Calculated properties

DFT-PBE gives ordered Ta2Mo0.5W0.5Co (P4/mmm) (superlattice period 1 + 1) a density of states within about 0.4 eV of the Fermi level of 0.675 states/eV per atom, a spin polarisation near the Fermi level of 27.16 % and a largest spin moment on one atom of 1.086 μB.
DFT-PBEsol gives MgZnPI (Pm) (superlattice period 1 + 1) a mean distance from Zn to its nearest neighbour of 2.282 Å and a mean distance from Mg to its nearest neighbour of 2.445 Å.
MACE-MPA-0 (machine-learned potential) gives hafnium niobium tungsten oxide (Hf2NbWO8) (P1) (superlattice period 1 + 1) an elastic Debye temperature of 395.3 K.
MACE-MPA-0 (machine-learned potential) gives cesium tungsten bromide (Cs2WBr6) (Fm-3m) a volume of 37.8 Å³/atom. When it is measured, the volume is 34.34 Å³/atom (diffraction).
r2SCAN+rVV10 gives MoSTe (R3m) an elastic constant C33 of 49.52 GPa, an elastic constant C44 of 15.61 GPa and a Poisson's ratio (Hill average) of 0.233.
AM05 gives α-Ti a Drude plasma energy (mean over directions) of 3.969 eV, a Drude plasma energy (in the basal plane) of 3.946 eV, a Drude plasma energy (along c) of 4.015 eV, a resistivity times mean free path, ρλ (mean over directions) of 11.34 10⁻¹⁶ Ω m², a resistivity times mean free path, ρλ (in the basal plane) of 12.27 10⁻¹⁶ Ω m² and a resistivity times mean free path, ρλ (along c) of 9.843 10⁻¹⁶ Ω m². When Ti (P63/mmc) is measured, the plasma energy is 2.52 eV (Drude fit by eye to infrared optical constants).
DFT (LDA) gives a two-dimensional crystal of Bi2SeTe2 (bilayer, one layer rotated by 180°, Te directly above Bi) (remark: doubtful) an ionization energy of 5.30 eV.
DFT (LDA) gives Mg3Zn3SSe5 (Cm) (1 + 1 superlattice) a computed band gap of 1.66 eV.
SevenNet-l3i5 (machine-learned potential) gives ordered Sn0.25Si0.375Ge0.375 (P2_1) (superlattice period 2 + 2) a volume of 25.2 Å³/atom.
DFT-PBE predicts that ordered Al0.5Ga0.5P (P-4m2) (superlattice period 1 + 1) has an elastic Debye temperature of 473.3 K.
rev-vdW-DF2 predicts that a two-dimensional crystal of GeC (parallel bilayer, C-on-C stacking) has a computed band gap of 1.36 eV.
DFT-PBE gives TiSiC2 (P6_3mc) a computed band gap of 1.20 eV.
vdW-DF-cx predicts that a two-dimensional crystal of Bi2Se2Te has an electron affinity of 4.79 eV.
DFT-PBEsol gives Sc2TaNbAuAg (Cm) (superlattice period 2 + 2) (remark: doubtful: it includes the strain energy of another functional's geometry) a formation energy of -0.10 eV/atom.
PET-OMat-S (machine-learned potential) gives the Pd-Au compound PdAu (P-6m2) a formation energy of -0.06 eV/atom.
PET-OMAD-S (machine-learned potential) gives CsRbCu2S4 (Amm2) (1 + 1 superlattice) a formation energy of -0.57 eV/atom.
rVV10 gives TiGaAl2Sb2As2 (P-4m2) (superlattice period 2 + 2) (remark: doubtful) a density of states within about 0.4 eV of the Fermi level of 0.416 states/eV per atom and a spin polarisation near the Fermi level of 72.85 %.
MACE-MPA-0 (machine-learned potential) predicts that HfTiPdZn (P4/mmm) (2 + 2 superlattice) has an elastic constant C44 of 58.47 GPa.
DFT-PBE predicts that ordered SrSe0.5S0.5 (P4/nmm) (superlattice period 2 + 2) has a density of 4.018 g/cm³, a mean distance to the nearest neighbour of 3.037 Å, a lattice constant a of 4.376 Å, a lattice constant c of 12.36 Å, a mean distance from Se to its 6 nearest neighbours of 3.114 Å and a mean distance from S to its 6 nearest neighbours of 3.072 Å.
SCAN gives Hf2Zr2CN3 (Cm) (superlattice period 4 + 4) a density of states within about 0.4 eV of the Fermi level of 0.266 states/eV per atom.
DFT-PBEsol predicts that ordered GaAl0.5In0.5NAs (P3m1) (superlattice period 3 + 3) has a formation energy of -0.04 eV/atom.
DFT-PBE predicts that hexagonal InGaO3 (P63/mmc) has a mean electron effective mass of 0.16 m_e.
DFT-PBE predicts that TiNbMo2 (C2/m) has a computed band gap of 0.00 eV.
WC gives the Pt-Bi-Sn compound Pt2BiSn (P-6m2) a density of states within about 0.4 eV of the Fermi level of 0.436 states/eV per atom.